First-principles data

| Crystal | Symmetry | Case | Functional | Remark | Volume [Å³/atom] | lab value |
|---|---|---|---|---|---|---|
| orthorhombic MgV2O5 | No. 63 | - | PET-OMat-S (machine-learned potential) | - | 13.3 | - |
| monoclinic Ca2Sn4Se3S3 | No. 10 | - | DFT-r2SCAN | - | 25.9 | - |
| Ta5Cr4 | I4/mmm | - | SevenNet-0 (machine-learned potential) | - | 15.5 | - |
| monoclinic C10H8N6 | No. 4 | at p = 0.5 GPa | HSE06+D3 | - | 10.1 | C10H8N6 (P21) at ambient pressure: volume = 10.59 Å³/atom (172 K, diffraction) |
| tetragonal La3RhSe2 | No. 139 | - | DFT-r2SCAN | - | 28.3 | - |
| tetragonal Pb4CdTe5 | No. 139 | biaxially strained by +1% in the (001) plane | PET-OMAD-S (machine-learned potential) | - | 32.8 | - |
| tetragonal BeCdSi2As4 | No. 82 | - | DFT-PBEsol | - | 21.2 | - |
| C26H18Se2 | P-1 | at 2 GPa | r2SCAN+D3(BJ) | - | 9.2 | C26H18Se2 (P-1) at ambient pressure: volume = 11.06 Å³/atom (292 K, diffraction) |
| monoclinic ordered GeS0.2Te0.8 | No. 12 | - | PET-MAD-S 1.6 (machine-learned potential) | - | 25.3 | - |
| trigonal CoNiIn2 | No. 156 | - | rSCAN | doubtful: it relaxed to a cell whose proportions differ from the given one's by over 8% | 17.7 | - |
| hexagonal zinc telluride | No. 186 | biaxially strained by -1.6% in the (10-10) plane | N12 | - | 27.7 | unstrained ZnTe (P63mc): volume = 27.59 Å³/atom (diffraction) |
| portlandite CaH2O2 | - | - | rVV10 | - | 10.8 | volume = 10.97 Å³/atom (298 K, diffraction) |
| Cu2SnGeO6 | Pmm2 | -0.5% biaxial strain in the (001) plane | rev-vdW-DF2 | - | 12.2 | - |
| Na2CdSnSSe3 | Cm | - | DFT-r2SCAN | - | 29.5 | - |
| C14H18Au2Cl4N2 | C2/m | +1.5% biaxial strain in the (001) plane | rVV10 | - | 11.3 | unstrained C14H18Au2Cl4N2 (C2/m): volume = 11.88 Å³/atom (298 K, diffraction) |
| monoclinic C5FeO5 | No. 15 | biaxially strained by +1.2% in the (100) plane | PET-MAD-S 1.6+D3(BJ) (machine-learned potential) | - | 15.3 | unstrained C5FeO5 (C2/c): volume = 16.01 Å³/atom (diffraction) |
| cubic double perovskite lead cobalt tungstate | - | - | DFT-PBEsol | - | 12.4 | - |
| monoclinic N2S3O | No. 9 | - | rev-vdW-DF2 | - | 18.1 | - |
| Tl2MgH4 | I4/mmm | - | DFT-PBEsol | - | 14.5 | - |
| wolframite InTaO4 | P2/c | +1% biaxial strain in the (001) plane | DFT-PBEsol | - | 12.2 | unstrained InTaO4 (P2/c): volume = 11.98 Å³/atom (diffraction) |
| tetragonal tungsten diarsenide | No. 140 | - | rev-vdW-DF2 | - | 17.2 | - |
| tetragonal Hg2SnGeP4 | No. 82 | - | DFT-r2SCAN | - | 23.9 | - |
| orthorhombic MnRu8Pt2Pd | No. 38 | - | MACE-MPA-0 (machine-learned potential) | not the ground state | 14.2 | - |
| trigonal Mg2Al2Te5 | No. 164 | - | r2SCAN+D3(BJ) | - | 29.7 | - |
| tetragonal Sr2CuFeO3Se | No. 129 | - | DFT-PBEsol | - | 15.0 | - |
| hexagonal LaNiAs | No. 194 | - | PET-OMat-S (machine-learned potential) | - | 20.6 | - |
| tetragonal Mo2WAl | No. 123 | - | DFT-r2SCAN | - | 15.5 | - |
| hexagonal Ta6CuP2 | No. 189 | - | DFT-HSE06 | - | 15.8 | - |
| C4Br4S3 | P-1 | at 2 GPa | rVV10 | - | 20.3 | - |
| PbHg3SSe3 | P3m1 | - | PET-MAD-S 1.6+D3(BJ) (machine-learned potential) | - | 30.5 | - |
| monoclinic WCr10 | No. 12 | biaxially strained by +1% in the (010) plane | PET-MAD-S 1.6 (machine-learned potential) | - | 12.1 | - |
| monoclinic La4Rh2Cu3Au | No. 8 | biaxially strained by +2% in the (001) plane | DFT-PBEsol | - | 22.1 | - |